Formula & Symmetry & System & experimental value & Method & Remark & Calculated bandgap energy [eV] \\
\hline
Ca3La2 & C2/m & - & - & HSE & - & 0.00 \\
ordered MnFeIn₀.₅Ga₁.₅ & Fmmm & - & - & GGA-PBEsol & not the ground state & 0.00 \\
lithium aluminum sulfide (LiAlS₂) & I4̄2d & - & - & DFT-LDA & - & 3.36 \\
CoPSe & P213 & - & - & PBEsol+DMFT & - & 0.89 \\
tin nitride (SnN₂) & Pa3̄ & - & - & HSE12s & - & 2.49 \\
rubidium lithium zinc oxide (RbLiZnO₂) & P3m1 & in the KLiZnO₂ lattice & - & B1WC & - & 3.47 \\
Sb₄AlN₅ & R3m & in the In₄AlN₅ lattice & - & r²SCAN & - & 0.00 \\
SiSn & Cm & - & - & HSEsol & doubtful & 0.26 \\
ordered Mg₀.₂Cd₀.₈O & I4̄ & - & - & HSE & - & 1.63 \\
BaHOCl & P63mc & on the lattice of BaHOBr & - & HISS+SOC & - & 6.89 \\
Hf₃S₅Te & P31m & - & - & PBE0 & - & 2.15 \\
MgP₄O₈ & P1̄ & - & - & HSE & - & 1.96 \\
Al₂CuSe₃Br & Cm & in the CuAl₂Se₃I lattice & - & rMGGAC & doubtful: the run may have ended in a false, metastable or unconverged electronic or spin state & 1.85 \\
Mg4ZnO5 & I4/mmm & at 3 GPa & - & PBEsol+D3(BJ) & - & 2.95 \\
intermetallic Pd₃NiZn₂ & P4/mmm & - & - & GGA-PBEsol & - & 0.00 \\
tin telluride (SnTe) & P6₃mc & - & SnTe (rock salt, Fm-3m): band gap = 0.18 eV & DFT-LDA & - & 0.00 \\